Simulation summary

When MgCr3HfN5 (space group P21/m) is calculated with DFT-r2SCAN, the maximum magnetic moment on an individual atom is 2.38 Bohr magnetons and the E(lowest non-FM order) − E(FM) is -166 meV per magnetic atom.
When Li4AmZrN4 (space group P-3m1) is calculated with DFT-r2SCAN, the maximum magnetic moment on an individual atom is 4.99 Bohr magnetons, the μ_0M is 0.54 T, the magnitude of the spin polarisation P at the Fermi energy is 100 % and the E(lowest non-FM order) − E(FM) is 0.0 meV per magnetic atom.
When Ti4Fe3Ir (space group Im-3m) is calculated with DFT-r2SCAN, the maximum magnetic moment on an individual atom is 1.89 Bohr magnetons, the μ_0M is 0.17 T and the magnitude of the spin polarisation P at the Fermi energy is 22 %.
When Rb2LiFe2S4 (space group C2/m) is calculated with DFT-r2SCAN, the maximum magnetic moment on an individual atom is 3.37 Bohr magnetons, the μ_0M is 0.00 T and the E(lowest non-FM order) − E(FM) is -206 meV per magnetic atom.
When Li2MnF4 (space group Pc) is calculated with DFT-PBE, the maximum magnetic moment on an individual atom is 3.99 Bohr magnetons, the μ_0M is 0.00 T and the E(lowest non-FM order) − E(FM) is -2 meV per magnetic atom.
We ran r2SCAN+rVV10 on Co2MnSe4 (space group Fd-3m) and found that its maximum magnetic moment on an individual atom is 3.99 Bohr magnetons, its μ_0M is 0.00 T and its E(lowest non-FM order) − E(FM) is -63 meV per magnetic atom.
We ran r2SCAN+rVV10 on K2OsTaO6 (space group Imma) and found that its maximum magnetic moment on an individual atom is 1.27 Bohr magnetons, its μ_0M is 0.00 T and its E(lowest non-FM order) − E(FM) is -85 meV per magnetic atom.
We ran r2SCAN+U on AgMnF3 (space group Pm-3m) and found that its maximum magnetic moment on an individual atom is 4.19 Bohr magnetons, its μ_0M is 0.00 T and its E(lowest non-FM order) − E(FM) is -20 meV per magnetic atom.
When RbMnFeF6 (space group F-43m) is calculated with r2SCAN+U, the maximum magnetic moment on an individual atom is 4.23 Bohr magnetons, the μ_0M is 0.00 T and the E(lowest non-FM order) − E(FM) is -117 meV per magnetic atom.
We ran DFT-PBE on FeO(OH) (space group P212121) and found that its maximum magnetic moment on an individual atom is 3.21 Bohr magnetons, its μ_0M is 0.00 T and its E(lowest non-FM order) − E(FM) is -610 meV per magnetic atom. Measurements on FeO(OH) (Pnma) find an ordered moment of 3.64 μB (for Fe, at 65 K, by neutron diffraction, on a powder). Measurements on FeO(OH) (goethite, Pnma) find a saturation magnetisation of 0.0025 T (weak parasitic ferromagnetism, approximate).
When 2H-barium manganite (space group P63/mmc) is calculated with r2SCAN+U, the maximum magnetic moment on an individual atom is 2.54 Bohr magnetons, the μ_0M is 0.00 T and the E(lowest non-FM order) − E(FM) is -106 meV per magnetic atom. In experiments on BaMnO3 (P63/mmc), the ordered moment is 1.31 μB (for Mn, 1.7 K, neutron powder diffraction).
We ran DFT-r2SCAN on sodium manganese silicate (space group Pc) and found that its maximum magnetic moment on an individual atom is 3.97 Bohr magnetons, its μ_0M is 0.00 T and its E(lowest non-FM order) − E(FM) is -2 meV per magnetic atom.
When manganese ferrite (space group Imma) is calculated with DFT-HSE06, the maximum magnetic moment on an individual atom is 4.12 Bohr magnetons and the μ_0M is 0.77 T. As measured, MnFe2O4 (Fd-3m) has a saturation magnetisation of 0.515 T (298 K). As measured, MnFe2O4 (spinel, Fd-3m) has an ordered moment of 4.6 μB (for Mn, 4.2 K, tetrahedral A-site average, about 81% Mn, rest Fe, neutron diffraction).
When MnVO3 (space group Pna21) is calculated with r2SCAN+U, the maximum magnetic moment on an individual atom is 4.14 Bohr magnetons, the μ_0M is 0.00 T and the E(lowest non-FM order) − E(FM) is -9.9 meV per magnetic atom.
We ran r2SCAN+U on Cd2MnI6 (space group Pm) and found that its maximum magnetic moment on an individual atom is 4.65 Bohr magnetons, its μ_0M is 0.00 T and its E(lowest non-FM order) − E(FM) is -1 meV per magnetic atom.
When Th3P4-type U3As4 is calculated with DFT-r2SCAN, the maximum magnetic moment on an individual atom is 2.03 Bohr magnetons, the μ_0M is 0.44 T, the magnitude of the spin polarisation P at the Fermi energy is 100 % and the E(lowest non-FM order) − E(FM) is 27 meV per magnetic atom. Measurements on it find an ordered moment of 1.82 μB (for U, neutron diffraction) and a saturation moment per atom of 0.784 μB (Th3P4 type).
When LiNiF4 (space group C2) is calculated with r2SCAN+U (remark: the magnetic order is undecided), the maximum magnetic moment on an individual atom is 1.74 Bohr magnetons, the μ_0M is 0.00 T and the E(lowest non-FM order) − E(FM) is 0.0 meV per magnetic atom.
We ran DFT-r2SCAN on MgZrNb2S6 (space group Cm) (remark: the magnetic order is undecided) and found that its maximum magnetic moment on an individual atom is 0.18 Bohr magnetons, its μ_0M is 0.06 T and its magnitude of the spin polarisation P at the Fermi energy is 36 %.
We ran DFT-PBE on Mn2CoNi (space group P4/mmm) and found that its maximum magnetic moment on an individual atom is 3.22 Bohr magnetons, its μ_0M is 2.13 T, its magnitude of the spin polarisation P at the Fermi energy is 52 % and its E(lowest non-FM order) − E(FM) is 81 meV per magnetic atom.
We ran r2SCAN+rVV10 on Nb2Se3S (space group P3m1) (remark: the magnetic order is undecided) and found that its maximum magnetic moment on an individual atom is 0.53 Bohr magnetons, its μ_0M is 0.15 T, its magnitude of the spin polarisation P at the Fermi energy is 62 % and its E(lowest non-FM order) − E(FM) is 2 meV per magnetic atom.
We ran DFT-r2SCAN on NaEuPO4 (space group Ama2) (remark: the magnetic order is undecided) and found that its maximum magnetic moment on an individual atom is 6.76 Bohr magnetons, its μ_0M is 0.87 T and its E(lowest non-FM order) − E(FM) is 1 meV per magnetic atom.
When Tl3Fe2Mo2O13 (space group Cm) is calculated with r2SCAN+U, the maximum magnetic moment on an individual atom is 3.90 Bohr magnetons, the μ_0M is 0.00 T and the E(lowest non-FM order) − E(FM) is -12 meV per magnetic atom.
We ran PBE+U on MnO (space group I-4m2) and found that its maximum magnetic moment on an individual atom is 4.04 Bohr magnetons, its μ_0M is 0.00 T and its E(lowest non-FM order) − E(FM) is -141 meV per magnetic atom. As measured, MnO (rock-salt, Fm-3m) has an ordered moment of 4.7 μB (for Mn).
We ran r2SCAN+rVV10 on Mn(NH3)Se (space group P21/m) and found that its maximum magnetic moment on an individual atom is 3.91 Bohr magnetons, its μ_0M is 0.00 T and its E(lowest non-FM order) − E(FM) is -191 meV per magnetic atom.